DFT results

Formula & Space group & System & Theory & Remark & Result & experiment \\
\hline
Co2NiSi6 & P-3m1 & - & LDA & - & DOS within ~0.2 eV of E_F 0.214 states/eV per atom & - \\
Al2CoRu & #123 & - & PBE & - & DOS within ~0.2 eV of E_F 0.539 states/eV per atom; mean magnitude of the group velocity on the Fermi surface 4.095 10⁵ m/s & - \\
α-Rh2As & - & neutral Rh_As, 24-site supercell & PBEsol & - & DOS within ~0.4 eV of E_F 0.632 states/eV per atom & - \\
VRuO4 & #14 & (010) face, thickness t = 4.8 Å & PBEsol & - & surface energy 1.1 J m⁻² & - \\
tetragonal CsO2 & #139 & (100) face, thickness t = 6.7 Å & PBE & - & DOS within ~0.2 eV of E_F 2.325 states/eV per atom & - \\
TaC & - & (001)-oriented film, roughly 11 Å in thickness, outermost Ta sites occupied by Nb & r2SCAN & - & work function Φ 3.5 eV & - \\
Ca2P & R-3m & - & PBEsol & - & heat of formation -0.9 eV per atom & - \\
CSi2 & #74 & - & PBEsol & - & heat of formation 0.4 eV per atom & - \\
TaHfSi & #46 & - & SevenNet-l3i5 (machine-learned potential) & - & incompressibility 166 GPa & - \\
AuAg & R-3m & (10-10) surface, 6.8 Å film & PBE & - & average nearest-neighbor distance ⟨d_NN⟩ 2.812 Å; height difference between the highest and lowest nuclei in the film 5.169 Å; minimum interatomic distance 2.753 Å & - \\
ordered W0.75Mo0.25SeTe & #8 & neutral Se_i, pure-element reservoirs, 24-atom supercell & r2SCAN & doubtful: it includes the strain energy of another functional's geometry & defect formation energy 4.4 eV & - \\
MoNaSO & #160 & (11-20) face, thickness t = 6.1 Å & r²SCAN+rVV10 & doubtful: it includes the strain energy of another functional's geometry & surface energy 0.5 J m⁻² & - \\
Ca2NH & #164 & (10-10) face, thickness t = 9.0 Å & PBEsol & doubtful & height difference between the highest and lowest nuclei in the film 6.987 Å & - \\
ordered Al0.5Ga0.5P0.5As0.25Sb0.25 & #8 & (010) face, thickness t = 10.0 Å & PBEsol & - & average nearest-neighbor distance ⟨d_NN⟩ 2.394 Å; height difference between the highest and lowest nuclei in the film 9.062 Å; minimum interatomic distance 2.318 Å & - \\
alpha-GeSe & #62 & nanosheet, 1 monolayer & LDA & - & E_vac − E_CBM 3.7 eV & GeSe (Pnma): electron affinity 4.27 eV (ionisation energy less the band gap) \\
ordered Zr0.5Ti0.5S2 & #164 & neutral V_Zr, biaxially strained by +1% in the (0001) plane, supercell of 24 atoms, pure-element chemical potentials & LDA & doubtful: it includes the strain energy of another functional's geometry & defect formation energy 9.3 eV & - \\
Nb2Hf2C2PN & #139 & O_N, substituted fraction x = 1/4 & PBEsol & - & lattice parameter along the a axis 4.711 Å; c lattice constant 9.214 Å; ⟨d⟩ from the doped site to its 6 NNs 2.422 Å; volumetric strain based on volume per atom 0.601 % & - \\
LiI & P63mc & Te substituting for I, 1 in 18 & B3LYP & - & computed widest band gap in the vicinity of the Fermi level 3.271 eV; computed ε(lowest unoccupied) − ε(highest occupied) 1.820 eV; net spin magnetic moment per cell 1 Bohr magnetons; maximum spin magnetic moment on a single atom 0.445 Bohr magnetons & LiI (P63mc): optical gap 6.12 eV (film, exciton spectrum) \\
CdCaS2O8 & #38 & - & revPBE+D3 & - & computed minimum vertical band gap 4.234 eV & - \\
Cd2Hg3Se2Te3 & Cm & (010) surface, 9.2 Å film & HSEsol & - & ionization potential 5.8 eV & - \\
Te & #5 & - & LDA & - & V/N 31 Å³ per atom & Te (P3121): volume 33.99 Å³/atom (diffraction) \\
W3MoS7Se & P3m1 & neutral W vacancy (site 3 of 3), 48-atom cell, from the pure elements & MACE-MPA-0 (machine-learned potential) & doubtful: it includes the strain energy of another functional's geometry & defect formation energy 4.4 eV & - \\
PbAl2CaSi & #156 & (11-20) face, thickness t = 8.7 Å & PBE & - & computed electronic band gap 0.2 eV & - \\
HfNiSi2 & Pmn21 & (100) surface, 7.7 Å film & PBEsol & - & work function Φ 4.2 eV & - \\